First-principles data

Ta4RhAu3 intermetallic (I4/mmm, #139) was studied in AM05, where its mean density of states in a window of roughly ±0.2 eV centred on EF equals 0.610 states/eV per atom.

NbZn2 intermetallic (P6/mmm, #191) was studied in WC, where its mean density of states in a window of roughly ±0.2 eV centred on EF equals 0.403 states/eV per atom and its Fermi velocity averaged over the Fermi surface equals 3.562 10⁵ m/s.

Within DFT-LDA, D022 VPt3 (I4/mmm) (+2% biaxial strain in the (100) plane) is found to have a mean density of states in a window of roughly ±0.2 eV centred on EF of 1.004 states/eV per atom, a Fermi velocity averaged over the Fermi surface of 2.984 10⁵ m/s, a near-EF spin polarization of 18.33 % and a maximum atom-resolved spin moment of 0.408 μB. As measured, unstrained VPt3 (phase not stated) has an ordered moment of 1 μB (for V, 1.7 K, atomically ordered).

RhCuTe4 (P2/m) (at 2 GPa) was studied in r2SCAN meta-GGA, where its mean density of states in a window of roughly ±0.2 eV centred on EF equals 0.350 states/eV per atom.

Within DFT-LDA, fluorite-type NiSi2 (-1% biaxial strain in the (001) plane) is found to have a mean density of states in a window of roughly ±0.2 eV centred on EF of 0.292 states/eV per atom, a Fermi velocity averaged over the Fermi surface of 6.607 10⁵ m/s, a Drude plasma energy ħω_p averaged over directions of 5.702 eV, an ωp (basal plane) of 5.643 eV, a Drude plasma energy ħω_p along the c axis of 5.816 eV and a direction-averaged ρλ of 12.29 10⁻¹⁶ Ω m². Experiment gives unstrained NiSi2 (Fm-3m) a plasma energy of 4.6 eV (Drude fit to optical constants). Experiment gives unstrained NiSi2 (Fm-3m) a plasma energy of 4.6 eV.

Within HSEsol, LaPt intermetallic (P63/mmc, #194) is found to have a mean density of states in a window of roughly ±0.2 eV centred on EF of 0.459 states/eV per atom and a Fermi velocity averaged over the Fermi surface of 6.488 10⁵ m/s.

Within DFT-LDA, Au4Li intermetallic (I4/mmm, #139) is found to have a mean density of states in a window of roughly ±0.2 eV centred on EF of 0.283 states/eV per atom.

NiPt5Fe2 (I4/mmm) was studied in WC, where its mean density of states in a window of roughly ±0.2 eV centred on EF equals 1.045 states/eV per atom, its near-EF spin polarization equals -50.26 % and its maximum atom-resolved spin moment equals 3.199 μB.

Ti2CAs (P63/mmc, #194) was studied in BEEF-vdW, where its mean density of states in a window of roughly ±0.2 eV centred on EF equals 0.626 states/eV per atom.

Nb5Mo intermetallic (P4/mmm, #123) was studied in HSE06 hybrid DFT, where its mean density of states in a window of roughly ±0.2 eV centred on EF equals 0.970 states/eV per atom.

the hafnium vanadium aluminum carbide HfV3Al2C2 (P3m1, #156) was studied in mBEEF, where its mean density of states in a window of roughly ±0.2 eV centred on EF equals 0.511 states/eV per atom.

Within DFT (PBEsol), the barium iron carbide BaFe2C2 (I4/mmm, #139) (+3% biaxial strain in the (001) plane) is found to have a mean density of states in a window of roughly ±0.2 eV centred on EF of 0.499 states/eV per atom, a total energy per atom referenced to zero strain of 26.62 meV/atom and a mean in-plane stress σ∥ (positive = tensile) of 10.32 GPa.

SrPtCuZn intermetallic (R3m, #160) (+1.6% uniaxial strain along [1-100]) was studied in HSE06 hybrid DFT, where its mean density of states in a window of roughly ±0.2 eV centred on EF equals 0.353 states/eV per atom, its Fermi velocity averaged over the Fermi surface equals 7.113 10⁵ m/s, its total energy per atom referenced to zero strain equals 1.444 meV/atom and its uniaxial stress (+ tensile, − compressive) equals 1.313 GPa.

HfMnAu4 intermetallic (P4/mmm, #123) (at 8 GPa) was studied in vdW-DF, where its mean density of states in a window of roughly ±0.2 eV centred on EF equals 0.426 states/eV per atom, its near-EF spin polarization equals 11.30 % and its maximum atom-resolved spin moment equals 4.030 μB.

Mo3Ru2Cu intermetallic (P4/mmm, #123) was studied in HSE12, where its mean density of states in a window of roughly ±0.2 eV centred on EF equals 0.715 states/eV per atom.

Within DFT-LDA, Mg7In intermetallic (P-6m2, #187) is found to have a mean density of states in a window of roughly ±0.2 eV centred on EF of 0.412 states/eV per atom.

Within DFT-LDA, Mo3RhPt2 intermetallic (P4/mmm, #123) is found to have a mean density of states in a window of roughly ±0.2 eV centred on EF of 0.736 states/eV per atom.

Within HSE06 hybrid DFT, SnGe2C (R3m, #160) (+2% biaxial strain in the (0001) plane, other dimensions held) is found to have a mean density of states in a window of roughly ±0.2 eV centred on EF of 0.026 states/eV per atom.

Nb2GeC MAX phase (P63/mmc) was studied in LAK, where its mean density of states in a window of roughly ±0.2 eV centred on EF equals 0.326 states/eV per atom.

Pt2ZrSSe5 (P3m1, #156) (+2.25% uniaxial strain along [0001], other dimensions held) was studied in HSE06+D3(BJ), where its mean density of states in a window of roughly ±0.2 eV centred on EF equals 0.089 states/eV per atom, its total energy per atom referenced to zero strain equals 1.584 meV/atom and its uniaxial stress (+ tensile, − compressive) equals 1.093 GPa.

Within WC, L10 PtZn (P4/mmm, #123) is found to have a mean density of states in a window of roughly ±0.2 eV centred on EF of 0.222 states/eV per atom and a Fermi velocity averaged over the Fermi surface of 10.99 10⁵ m/s.

Within BEEF-vdW, IrRhIn2 intermetallic (Fm-3m, #225) is found to have a mean density of states in a window of roughly ±0.2 eV centred on EF of 0.607 states/eV per atom and a Fermi velocity averaged over the Fermi surface of 3.904 10⁵ m/s.

Within DFT-LDA, SrZrCu2 intermetallic (P4/mmm, #123) is found to have a mean density of states in a window of roughly ±0.2 eV centred on EF of 0.933 states/eV per atom and a Fermi velocity averaged over the Fermi surface of 3.001 10⁵ m/s.

the barium gold antimonide Ba2AuSb (Amm2, #38) was studied in DFT (PBEsol), where its mean density of states in a window of roughly ±0.2 eV centred on EF equals 0.368 states/eV per atom, its Fermi velocity averaged over the Fermi surface equals 1.972 10⁵ m/s and its E − E(Fm-3m) equals 51.27 meV/atom.